{"compound": "Al₄Ru₅Nb", "space_group": "P4/mmm", "method": "PBEsol", "atomic volume [Å^3/atom]": 13.7}
{"compound": "K₄Na₂SbBi", "space_group": "P6̄m2", "method": "sX-LDA", "atomic volume [Å^3/atom]": 36.4}
{"compound": "CoBa₂O₂Cl₂", "space_group": "I4/mmm", "method": "r2SCAN+rVV10", "atomic volume [Å^3/atom]": 19.7}
{"compound": "VRu3O8", "space_group": "C2/m", "system": "at 5 GPa", "method": "LDA", "atomic volume [Å^3/atom]": 9.7}
{"compound": "chalcopyrite AlAgTe₂", "method": "HSE06", "atomic volume [Å^3/atom]": 30.8, "lab value": "volume = 29.31 Å³/atom (diffraction)"}
{"compound": "BiAlPt₂ZrHf", "space_group": "I4̄", "system": "-2% [001] uniaxial strain", "method": "PBEsol", "atomic volume [Å^3/atom]": 20.7}
{"compound": "NpI₃", "space_group": "P6₃/m", "method": "SevenNet-0+D3(BJ) (machine-learned potential)", "atomic volume [Å^3/atom]": 35.7}
{"compound": "BaP₂O₄H₄", "space_group": "Ccce", "system": "+1% [001] uniaxial strain", "method": "rev-vdW-DF2", "atomic volume [Å^3/atom]": 13.3, "lab value": "unstrained BaP2O4H4 (Ccce): volume = 13.64 Å³/atom (296 K, diffraction)"}